Simulation summary

According to DFT (LDA), HfZrAg in I4mm (remark: doubtful: it includes the strain energy of another functional's geometry) has an energy relative to the P4/nmm structure of -2.41 meV/atom. At the r²SCAN+rVV10 level, MgSc$_2$O in R$\bar{3}$m shows an energy of formation of -1.6 eV/atom. At the vdW-DF3-opt2 level, KHgCl$_3$ in Pm$\bar{3}$m shows a calculated band gap of 0.0 eV. According to DFT-r2SCAN, Mg4BiSe2Cl in I4/mmm has a density of 4.630 g/cm³, a mean distance to the nearest neighbour of 2.800 Å, a lattice constant a of 5.600 Å, a lattice constant c of 11.43 Å and a mean distance from the Mg site to its 6 nearest neighbours of 2.819 Å. According to DFT-PBEsol, Ti$_2$Co$_3$NiAl$_{10}$ in Amm2 (uniaxially strained by +1.6% along [010]) has a calculated band gap of 0.0 eV. At the MACE-MPA-0 (machine-learned potential) level, Y2Zr2Rh3 in R-3m shows an elastic constant C44 of 43.26 GPa, a Poisson's ratio (Hill average) of 0.356, a longitudinal speed of sound in a polycrystal of 4.304 km/s, a transverse speed of sound in a polycrystal of 2.037 km/s and an elastic Debye temperature of 245.6 K. According to DFT-r2SCAN, BaBiSe2F in P4/nmm (+0.5% uniaxial strain along [110]) has a calculated band gap of 0.9 eV. According to PET-MAD-S 1.6 (machine-learned potential), Zn$_4$SSe$_2$Te in I$\bar{4}$2m has a bulk modulus of 59 GPa. At the DFT-PBEsol level, a sheet of ZrSnSSe3 (+1% uniaxial strain in its plane, at right angles to a shortest lattice vector) shows an energy relative to the unstrained cell of 0.602 meV/atom and a uniaxial stress, positive in tension of 0.498 N/m. At the DFT-PBEsol level, Fe$_2$Ni$_5$Pd$_5$ in Pmm2 (ordered Pmm2 structure with 38% unlike-atom pairs) shows a volume of 12 Å³/atom. According to DFT-r2SCAN, NaRuBiSbO$_6$ in R3 (ε$_{biax}$ = -1.2% in the (0001) plane) has a volume of 13 Å³/atom. According to MACE-MPA-0 (machine-learned potential), LaIr2Zn2 in I4/mmm has a volume of 19 Å³/atom. At the SevenNet-0 (machine-learned potential) level, Y$_2$Cu$_2$Al in Cmmm shows a bulk modulus of 71 GPa. According to PET-OMat-S (machine-learned potential), Sc2MnIr3 in P-3m1 has an energy of formation of -0.7 eV/atom. According to MACE-MPA-0 (machine-learned potential), magnesium gallate (MgGa$_2$O$_4$) in Cmce has a shear modulus (Hill average) of 63.48 GPa, a Young's modulus (Hill average) of 161.5 GPa, a Poisson's ratio (Hill average) of 0.272, a longitudinal speed of sound in a polycrystal of 6.513 km/s, a transverse speed of sound in a polycrystal of 3.643 km/s and an elastic Debye temperature of 538.1 K. At the DFT-HSE06 level, Ba2SrCaSe3S in P1 shows an energy of formation of -2.2 eV/atom. At the DFT (LDA) level, Zr$_3$TiO$_8$ in Pmm2 (remark: doubtful) shows a mean electron mass of 2.54 m_e. At the DFT-HSE06 level, CsScCdCl6 in P312 shows a calculated band gap of 5.2 eV. According to DFT-PBEsol, Ge$_3$Sn$_4$ in R3c has a density of states within about 0.4 eV of the Fermi level of 0.441 states/eV per atom and an energy relative to the P-3m1 structure of 21.79 meV/atom. According to CAM-B3LYP, Si$_2$GeC$_3$ in Cm (remark: doubtful: the k-mesh, or the interpolation on it, may be too coarse) has a calculated band gap of 7.7 eV. At the DFT-HSE06 level, Lu$_2$NBi in P4/nmm shows a volume of 22 Å³/atom. At the DFT-PBEsol level, Rb$_2$TlPO$_4$ in Imm2 shows a mean electron mass of 1.07 m_e. According to SevenNet-0 (machine-learned potential), AgGaSO in Pc (ordered P1 structure with 50% unlike-atom pairs) has a shear modulus (Hill average) of 18.19 GPa, a Young's modulus (Hill average) of 49.31 GPa, a highest zone-centre vibration of the computed cell of 614.0 cm⁻¹, an energy relative to the I212121 order of 2.454 meV/atom, a Poisson's ratio (Hill average) of 0.355 and a longitudinal speed of sound in a polycrystal of 3.917 km/s. At the DFT-HSE06 level, RaAs$_2$O$_6$ in P$\bar{3}$1m (uniaxially strained by +2.4% along [1$\bar{1}$00]) shows a lattice constant a of 4.983 Å, a lattice constant c of 6.002 Å, a density of 6.177 g/cm³, a mean distance to the nearest neighbour of 1.939 Å, a shortest distance from Ra to its first shell of neighbours of 2.751 Å and a longest distance from Ra to its first shell of neighbours of 2.760 Å. At the DFT-r2SCAN level, PdCo$_2$PtSn$_2$ in P3m1 shows an energy of formation of -0.1 eV/atom. According to LC-ωPBE, Mg4Sn3GeAs8 in P1 (+2% uniaxial strain along [001], other dimensions held) has a calculated smallest direct gap of 5.696 eV. According to DFT-PBEsol, Cr2Ti3Hf2N7 in R3m has a density of states within about 0.4 eV of the Fermi level of 0.360 states/eV per atom, a spin polarisation near the Fermi level of -9.31 % and a largest spin moment on one atom of 2.000 μB. At the DFT-r2SCAN level, Ti$_5$Al in Cmmm (ε$_{biax}$ = -0.8% in the (001) plane) shows an energy relative to the unstrained cell of 1.377 meV/atom and a mean in-plane stress, positive in tension of -1.227 GPa. At the DFT-PBEsol level, Zr$_3$HfO$_8$ in Pmm2 (+4.5% shear, axes [100] and [010]) shows a lowest optical phonon at the zone centre (negative if imaginary) of 82.74 cm⁻¹, a mean electronic relative permittivity of 5.493 and a long-wavelength refractive index (mean over directions) of 2.344. According to CHGNet 0.3.0 (machine-learned potential), gadolinium stannate (Gd$_2$Sn$_2$O$_7$) in C2/m has a bulk modulus of 95 GPa. As measured, Gd2Sn2O7 (Fd-3m) has a bulk modulus of 192.8 GPa (powder, ultrasonic resonance). At the DFT-HSE06 level, Ni$_3$Au$_2$Ga$_2$ in R$\bar{3}$m (remark: without LO-TO splitting) shows a top optical phonon of 251 cm-1. According to DFT-PBEsol, a sheet of Nb$_2$S$_3$Te (uniaxial strain of -1.6% parallel to the shortest primitive vector) has a density of states within about 0.2 eV of the Fermi level of 0.762 states/eV per atom, an energy relative to the unstrained cell of 2.112 meV/atom and a uniaxial stress, positive in tension of -1.274 N/m.